First-principles data

[r²SCAN] HfIn₂, (010) slab, ~14 Å thick, outermost In replaced by Al: calculated band gap = 0.00 eV
[HSE12s] Pd2Au3Sn2 (C2/m), (010) surface, 7.0 Å film: calculated band gap = 0.00 eV
[optB86b-vdW] (101̄0) Sc₆RhAs₂ surface (P6̄2m), 19.0 Å thick layer: calculated band gap = 0.00 eV
[HSE12s] (112̄0) BeZn₄S₃Te₂ surface (R3m), 3.9 Å thick layer: calculated band gap = 3.79 eV
[HSE06+D3] InGa5Te3Se3 (Cm), sheet, 1 layer: calculated band gap = 2.39 eV
[HSE] (001) NaRuPb₂O₆ surface (P2₁/c), 16.1 Å thick layer: calculated band gap = 0.00 eV
[r²SCAN] BaSn2O3 (Imma), (001) surface, 15.4 Å film: calculated band gap = 1.24 eV
[HSE] (112̄0) MgSc₂MnO₆ surface (R3̄), 7.9 Å thick layer: calculated band gap = 2.88 eV
[r²SCAN] (101) La₄YGa₅ surface (P4/mmm), 14.4 Å thick layer: calculated band gap = 0.00 eV
[HSE] YTaGe (P4/nmm), (100) surface, 8.0 Å film: calculated band gap = 0.00 eV
[BEEF-vdW] LaZnPO (P4/nmm), (100) surface, 8.0 Å film: calculated band gap = 1.33 eV [experiment: bulk LaZnPO (P4/nmm): band gap 1.5 eV (approximate)]
[HSE] Cu2ZnSiSe3Te (Cm): calculated band gap = 1.38 eV
[GGA-PBEsol] FeCo2Pd3 (Cm): calculated band gap = 0.00 eV
[HSE] (100) SrCaAg surface (I4mm), 9.5 Å thick layer: calculated band gap = 0.00 eV
[HSEsol] CaMgB₈ (Pmn2₁): calculated band gap = 0.31 eV
[r2SCAN+rVV10] Fe₂Co₃PtNi₂ (Cmmm): calculated band gap = 0.00 eV
[HSE] SrAuIn (Pnma), (100) surface, 3.8 Å film: calculated band gap = 0.00 eV
[HSE] WRh₈, (110) slab, film thickness ~11 Å, {100}-oriented with respect to the parent cubic axes, Co in place of the outermost Rh: calculated band gap = 0.00 eV
[LMBJ] Al6S2OSe6 (Imm2): calculated band gap = 3.83 eV
[HSE] (101̄0) Y₃PtIn₃Sn₂ surface (P6̄2m), 13.0 Å thick layer: calculated band gap = 0.00 eV
[HISS] (101̄1) alpha-titanium surface, 19.8 Å thick layer: calculated band gap = 0.00 eV [experiment: bulk Ti (P63/mmc): band gap 0 eV (a metal, no gap)]
[r2SCAN+SOC] (112̄0) tungsten diboride surface (R3̄m), 7.5 Å thick layer: calculated band gap = 0.00 eV [experiment: bulk WB2 (P63/mmc): band gap 0 eV (metallic, no gap)]
[optPBE-vdW] aluminum arsenate (P2₁): calculated band gap = 4.30 eV
[r²SCAN] (112̄0) SrMg₂As₂ surface (P3̄m1), 4.4 Å thick layer: calculated band gap = 1.78 eV